First-principles data

1. MgHg2S3 (Cc): r2SCAN meta-GGA threshold energy for strong absorption (10 per micrometer) 2.470 eV, optical reflectance for 589 nm light 22.39 %, index of refraction n for 589 nm light 2.758, extinction coefficient κ (λ = 589 nm) 0.302, index of refraction n for 193 nm light 2.385, extinction coefficient κ (λ = 193 nm) 1.248
2. cubic LaSm3N4 (Pm-3m), -3.6% [110] uniaxial strain, lateral dimensions fixed: r2SCAN meta-GGA (remark: doubtful: the average over energy may be far from the value at the Fermi level itself, and can even change the other way) mean density of states in a window of roughly ±0.2 eV centred on E_F 0.289 states/eV per atom
3. tetragonal Rh4Cu2In2BC (I4/mmm), +4.5% [110]/[001] shear strain: GGA-PBEsol mean density of states in a window of roughly ±0.2 eV centred on E_F 0.324 states/eV per atom, strain-induced change in total energy 2.445 meV atom⁻¹, shearing stress 1.421 GPa
4. trigonal ScCsMo2O8 (P-3m1): SCAN calculated E_gap 4.20 eV
5. monoclinic Mg2PbZnTe4 (Pm), in the Mg2HgZnTe4 lattice: GGA-PBEsol (remark: doubtful: the gap is so narrow that the bands may be inverted) directional harmonic mean hole mass ⟨1/m_h*⟩⁻¹ 0.330 m_0
6. tetragonal Sr2PtAuGa12 (I4/mmm): GGA-PBEsol formation energy from the elements -0.45 eV/atom
7. orthorhombic HfTe5 (hafnium pentatelluride) (Cmcm), +1.5% uniaxial deformation along [001]: r2SCAN+D3(BJ) cell parameter a 3.963 Å, length of lattice vector c 13.87 Å, calculated density 6.703 g cm⁻³, mean NN distance 2.883 Å, d_min(Te–first shell) 2.756 Å, longest Te bond length in the first coordination shell 3.640 Å [experiment: HfTe5 (Cmcm): a = 3.971, b = 14.499, c = 13.729 Å (295 K, powder diffraction, on the paper's own axes); unstrained HfTe5 (Cmcm): density = 6.806 g/cm³ (298 K, pycnometry)]
8. monoclinic CoPdNi4 (C2/m), -1.5% uniaxial deformation along [100]: r2SCAN meta-GGA total magnetic moment per atom 0.88 μB per atom